{"compound": "monazite O4PSm", "experimental value": "bulk modulus 127 GPa (polycrystal)", "method": "r2SCAN", "bulk modulus [GPa]": 132}
{"compound": "CrHf2Pd", "space_group": "P4/mmm", "method": "r2SCAN", "states at Fermi level with spin-orbit coupling [per eV per atom]": 0.67}
{"compound": "Pd6SbZn", "space_group": "P4/mmm", "method": "r2SCAN", "states at the Fermi level per eV per atom of its element (Pd 4d)": 0.66, "states at the Fermi level per eV per atom of its element (Zn 3d)": 0.008, "states at the Fermi level per eV per atom of its element (Sb 5s)": 0.028, "states at the Fermi level per eV per atom of its element (Sb 5p)": 0.32}
{"compound": "KBa4Bi3O", "space_group": "I4/mcm", "experimental value": "volume 37.22 Å³/atom (293 K, diffraction)", "method": "r2SCAN+rVV10", "volume [Å³ per atom]": 37.5}
{"compound": "CoF6Zn", "space_group": "P-31c", "method": "r2SCAN+U", "field gradient Vzz (Zn) [×10²¹ V/m²]": -1.58, "field gradient's asymmetry (Zn)": 0.00, "quadrupole coupling size (Zn) [MHz]": 4.66, "highest NQR line (Zn) [MHz]": 1.40, "field gradient Vzz (Co) [×10²¹ V/m²]": 14.1, "field gradient's asymmetry (Co)": 0.00}
{"compound": "NbO6RhSr2", "space_group": "R-3", "method": "r2SCAN", "shear modulus [GPa]": 53.3, "Young's modulus [GPa]": 146, "Poisson ratio": 0.37, "density [g/cm³]": 6.20, "hydrostatic bulk modulus [GPa]": 184, "universal anisotropy index": 0.70}
{"compound": "InSb3Zr2", "space_group": "P-4m2", "method": "r2SCAN", "colour CIELAB (L*)": 73, "colour CIELAB (a*)": -1, "colour CIELAB (b*)": -5, "colour CIELAB (C*)": 5}
{"compound": "Br2ClLa", "space_group": "P2_1/m", "method": "r2SCAN+rVV10", "field gradient Vzz (La) [×10²¹ V/m²]": -3.17, "field gradient's asymmetry (La)": 0.75, "quadrupole coupling size (La) [MHz]": 15.8, "highest NQR line (La) [MHz]": 3.18, "field gradient Vzz (Cl) [×10²¹ V/m²]": -4.54, "field gradient's asymmetry (Cl)": 0.44}